Calculated properties

When HgGaBr4 (P-1) (at 4.5 GPa) is calculated with HSE06+D3(BJ), the calculated direct band gap is 3.367 eV.
When InGaAl3As5 (Imm2, no. 44) is calculated with DFT-HSE06, the calculated direct band gap is 1.804 eV, the hole effective mass mh* harmonically averaged over directions is 0.217 m_0, the modulus of rigidity (Hill average) is 41.23 GPa, the aggregate Young's modulus Y (VRH) is 103.7 GPa, the isotropic Poisson ratio (VRH) is 0.257 and the empirically estimated Vickers hardness is 6.226 GPa.
When KAlSeTe (I2_12_12_1, no. 24) (under uniaxial strain of +2.4% in the [010] direction) is calculated with DD-r2SCANH, the calculated direct band gap is 4.041 eV.
We ran DFT-HSE06 on Mg4Cd2Te3S3 (P1) and found that its calculated direct band gap is 2.503 eV.
We ran rMGGAC on AgGa2AsTe2 (I-4m2) and found that its calculated direct band gap is 0.988 eV.
We ran evGW@r2SCAN on γ-indium monoselenide (-3% uniaxial deformation along [1-100], cell otherwise fixed) and found that its calculated direct band gap is 1.784 eV. When unstrained InSe (rhombohedral, R3m) is measured, the smallest direct gap is 1.35 eV.
We ran DFT (LDA) on alpha-tin monosulfide (Pnma, no. 62) and found that its calculated direct band gap is 1.160 eV. As measured, it has a smallest direct gap of 1.28 eV (orthorhombic puckered-layer (Pmcn), 300 K, polarized reflection/transmission).
When Na2HgSnCl6 (R3, no. 146) is calculated with r2SCANh, the calculated direct band gap is 2.880 eV.
When BiSbSTe2 (Cm, no. 8) is calculated with RS-DDH, the calculated direct band gap is 0.616 eV.
We ran DFT-HSE06 on InGa2P3 (Imm2) and found that its calculated direct band gap is 2.170 eV.
When MgTiN2 (R-3m, no. 166) (in the MgZrN2 lattice) is calculated with DFT-r2SCAN, the calculated direct band gap is 1.491 eV.
When Sr2AlO3H (I4mm, no. 107) (pressurized to 6 GPa) is calculated with DFT-HSE06, the calculated direct band gap is 6.076 eV.